Simulation summary

compound & symmetry & case & theory & atomic volume [Å^3/atom] & experimental value \\
\hline
Rh$_3$Ta$_2$Y$_2$ & R$\bar{3}$m, rhombohedral & - & BEEF-vdW & 21.0 & - \\
TiHf$_2$N & Cmmm, orthorhombic & - & optB88-vdW & 16.5 & - \\
ScO$_2$ & C2/m, monoclinic & +1.2% (001) biaxial strain & HSE12 & 10.6 & - \\
TiZrHfN$_2$ & Cm, monoclinic & - & SOGGA & 12.9 & - \\
YCuO3 & Pm-3m & - & DFT (PBEsol) & 10.4 & - \\
C$_7$BrF$_4$N & Pna2$_1$, orthorhombic & pressurized to 3 GPa & DFT-LDA & 11.3 & C7BrF4N (Pna21) at ambient pressure: volume 14.34 Å³/atom (180 K, diffraction) \\
VNbY$_2$O$_8$ & I$\bar{4}$m2, tetragonal & +0.5% (110) biaxial strain & HSE06 hybrid DFT & 13.9 & - \\
GaAgSe$_2$ & Pmn2$_1$, orthorhombic & - & PET-OMat-S (machine-learned potential) & 26.3 & GaAgSe2 (I-42d): volume 24.26 Å³/atom (diffraction) \\
Sc6AsN5 & P31m & - & HSE06 hybrid DFT & 15.8 & - \\
Ag$_3$Nb & P4/nmm, tetragonal & - & DFT (PBEsol) & 16.8 & - \\
RbAsS3 & Immm & - & HSE06 hybrid DFT & 31.2 & - \\
Ga$_6$Ba & Cmcm, orthorhombic & - & r2SCAN meta-GGA & 22.0 & - \\
Al$_3$Pt$_2$ & P$\bar{3}$m1, trigonal & - & r2SCAN meta-GGA & 15.9 & - \\
bcc Mo & - & [001] axis strained uniaxially by -2.4% & SG4 & 15.2 & unstrained Mo (Im-3m): volume 15.57 Å³/atom (diffraction) \\
Pd$_4$Co & I4/m, tetragonal & AFM, alternating (110) planes & DFT (PBEsol) & 13.9 & - \\
RhIrTa$_6$ & Pm$\bar{3}$, cubic & - & AM05 & 16.6 & - \\